LiY2CuSe4 (R3m) by DFT (r2SCAN) → net magnetic moment 0.00 μB per atom
CoB2O4 (No. 15) by r²SCAN+U → net magnetic moment 0.00 μB per atom
Co3(P2O7)2 (No. 14) by r²SCAN+U → net magnetic moment 0.00 μB per atom
ordered ThGe0.5Si0.5 (No. 8) by DFT (r2SCAN) → net magnetic moment 0.00 μB per atom
ReO3-type CaHfF6 by hybrid DFT (HSE06) → net magnetic moment 0.00 μB per atom
B2 NaCl (No. 221) by DFT (r2SCAN) → net magnetic moment 0.00 μB per atom
ZrP2S6 (No. 84) by DFT-PBE → net magnetic moment 0.00 μB per atom
lead niobium sulfide (Pb3NbS6) (No. 163) by DFT (r2SCAN) → net magnetic moment 0.00 μB per atom
Be2(SO4)F2 (No. 43) by DFT (r2SCAN) → net magnetic moment 0.00 μB per atom
Sr3CaMg2As4 (Cm) by r²SCAN+rVV10 → net magnetic moment 0.00 μB per atom
half-Heusler MnPdSb (F-43m) by r²SCAN+rVV10 → net magnetic moment 1.40 μB per atom [observed: net moment 1.32 μB/atom]
thallium beryllium tin telluride (Tl2BeSnTe4) (No. 121) by hybrid DFT (HSE06) → net magnetic moment 0.00 μB per atom
ReCoIr6 (P4/nmm) by DFT (r2SCAN) → net magnetic moment 0.00 μB per atom
francium aluminum chloride (Fr3AlCl6) (No. 15) by r²SCAN+rVV10 → net magnetic moment 0.00 μB per atom
lutetium copper telluride (LuCuTe2) (No. 156) by r²SCAN+D4 → net magnetic moment 0.00 μB per atom
thallium manganese chloride (Tl4Mn3Cl12) (No. 229) by DFT (r2SCAN) → net magnetic moment 0.68 μB per atom